ordered Cd0.125Hg0.75Zn0.125S (P-42m, #111), Va_Hg^× (site 1 of 3), 32-site supercell; HSE06 hybrid DFT; calculated widest gap near the Fermi level 1.102 eV; calculated gap between filled and empty levels 0.000 eV
Cu3NbSe3Te (R3m, #160), S_Te, on 1 of 4 sublattice sites; HSE06 hybrid DFT; calculated widest gap near the Fermi level 1.952 eV; calculated gap between filled and empty levels 1.952 eV
germanium disulfide (Fdd2, #43); HSE06 hybrid DFT; calculated widest gap near the Fermi level 3.626 eV; calculated gap between filled and empty levels 3.626 eV; vs measured: GeS2 (phase not stated): band gap 3.4 eV
chalcopyrite zinc silicon phosphide (I-42d, #122), Ti_Si, on 1 of 10 sublattice sites; DFT (PBEsol); calculated widest gap near the Fermi level 0.920 eV; calculated gap between filled and empty levels 0.920 eV; vs measured: ZnSiP2 (chalcopyrite, I-42d): band gap 2.1 eV (earlier experiments on single crystals)